Calculated properties

## Ba3Pt7B2 in R-3m
r²SCAN results
volume per atom: 18.5 Å^3/atom

## Sr3MoN4 in C2/c
HSE results
calculated energy band gap: 3.01 eV

## Sc2O2S in P63/mmc
r²SCAN results
formation enthalpy: -3.34 eV/atom
expt.: formation enthalpy -1828 kJ/mol (hexagonal, 298 K)

## LaWO4Cl in Pnma
r²SCAN results
volume per atom: 16.0 Å^3/atom

## Ti6Ni7 in I4/mmm, wavelength: 633, thickness: 10
r²SCAN results
color coordinate b*: -7
metric chroma (C*): 8
total solar absorptance of a smooth, flat surface: 44 %
T_vis (daylight, 10 nm thick film): 26 %
width of the photon-energy interval showing hyperbolic behaviour: 0.00 eV
difference in reflectivity between polarization directions at a wavelength of 633 nm: 6 points

## Ag2CdGeTe4 in Pc, temperature: 600, bands: hse06, carriers: holes, doping: 19
AMSET without the carriers' screening of phonons (r²SCAN's bands fitted to HSE06's, with spin-orbit coupling) results
Seebeck coefficient calculated with AMSET at 600 K and a hole concentration of 10¹⁹ cm⁻³: 367 μV K⁻¹
p-type PF_max (AMSET, 600 K): 15.9 μW/(cm K²)
maximum p-type power factor along the best axis at 600 K from AMSET: 16.9 μW/(cm K²)
p-type power factor anisotropy at 600 K (AMSET, best-axis peak over worst-axis value at the same doping): 1.1
peak p-type ZT at 600 K with an assumed lattice thermal conductivity: 0.63

## (112) ZrCoGe surface in Pnma
r²SCAN results
specific surface energy: 1.98 J m-2

## (123) AgCu2AsTe4 surface in I-4
r²SCAN results
specific surface energy: 0.29 J m-2

## Cu2InAlSe4 in I-4
r²SCAN results
formation enthalpy: -0.65 eV/atom

## Sc2O in P-3m1
r²SCAN results
largest local moment: 0.27 Bohr magnetons
net magnetization: 0.00 T
magnitude of the spin polarisation P at the Fermi energy: 0.00 %
E(lowest non-FM order) − E(FM): -40 meV per magnetic atom

## MgSc2Te4 in Fd-3m
r²SCAN+rVV10 results
volume per atom: 31.3 Å^3/atom

## Nd4NiMn3O12 in P-1
r²SCAN+U results
formation enthalpy: -2.88 eV/atom

## Cr in Im-3m
r²SCAN results
largest local moment: 2.51 Bohr magnetons
net magnetization: 0.00 T
magnitude of the spin polarisation P at the Fermi energy: 0.00 %
E(lowest non-FM order) − E(FM): -260 meV per magnetic atom
expt.: ordered moment 0.4 μB (bcc, for Cr, approximate value)

## PrHfF7 in P21
r²SCAN0 results
remark: without LO-TO splitting
highest-frequency Γ mode without LO–TO splitting: 651 cm-1

## Mg2HgZnSe4 in I-42m
HSE results
formation enthalpy: -1.00 eV/atom

## Ba4Ti3O10 in Fmm2
r²SCANh results
remark: without LO-TO splitting
highest-frequency Γ mode without LO–TO splitting: 666 cm-1

## SbSiTe3 in R-3
HSE results
HSE06 conduction-band complexity factor: 1.2
me* (HSE06, lightest direction): 0.11 m_e
maximum eigenvalue of the electron effective mass tensor at the HSE06 level: 0.56 m_e
minimum vertical separation between the two lowest conduction bands near the CBM (HSE06): 0.65 eV
assured electron complexity factor (HSE06): 1.2
assured conduction-band density of states effective mass at the HSE06 level: 0.17 m_e

## Ag2BeSnS4 in I-4
DD-r²SCANH with spin-orbit coupling results
calculated energy band gap: 2.35 eV

## ZrSnO4 in Cmmm
HSE06+D3 results
calculated energy band gap: 4.08 eV

## SrCa3SiN4 in I41/a
HSE results
formation enthalpy: -0.99 eV/atom

## BaCa2O3 in P-3m1
HSE results
calculated energy band gap: 3.86 eV

## GdNpTe4 in P4mm
r²SCAN results
remark: the magnetic order is undecided
total magnetic moment per atom: 1.83 Bohr magnetons per atom

## HfNb2P in Cmcm
the bands' velocities (r²SCAN, with PBEsol's spin-orbit correction) results
Drude plasma energy at the r2SCAN level, with any correction for the spin-orbit interaction: 3.66 eV

## CdInSbTe in R3m
evGW0 from r²SCAN results
minimum direct band gap (evGW0): 0.85 eV

## CuPt-ordered InGaAs2 in R3m, (01-18) surface
r²SCAN results
specific surface energy: 0.60 J m-2

## Sr2Cu3O4Cl2 in I4/mmm, (001) surface
r²SCAN results
IP: 5.03 eV

## NiBSe3 in C2/m
HSE results
calculated smallest direct gap: 0.60 eV
calculated E_gap with SO coupling: 0.26 eV

## Na5BiO5 in C2/m
r²SCAN results
volume per atom: 13.7 Å^3/atom

## Sc3Zn11 in Immm, pH: 7
a Pourbaix diagram (r²SCAN, with tabulated energies of ions and oxides) results
aqueous decomposition free energy ΔG_pbx at 1.23 V and pH 7: 4.47 eV/atom
fraction of non-O, non-H atoms dissolved or released as gas at pH 7 and 1.23 V: 79 %
V(O-containing solid products)/V(parent) at pH 7, E = 1.23 V: 0.4

## La6WO12 in R-3
r²SCAN results
shear modulus G: 54 GPa
Young modulus: 143 GPa

## Ag2PdO2 in Immm
strained cells' levels (r²SCAN, without spin-orbit coupling) results
hole deformation potential Ξh: 2.4 eV

## CeTa2O6 in P4/mmm
r²SCAN results
volume per atom: 13.8 Å^3/atom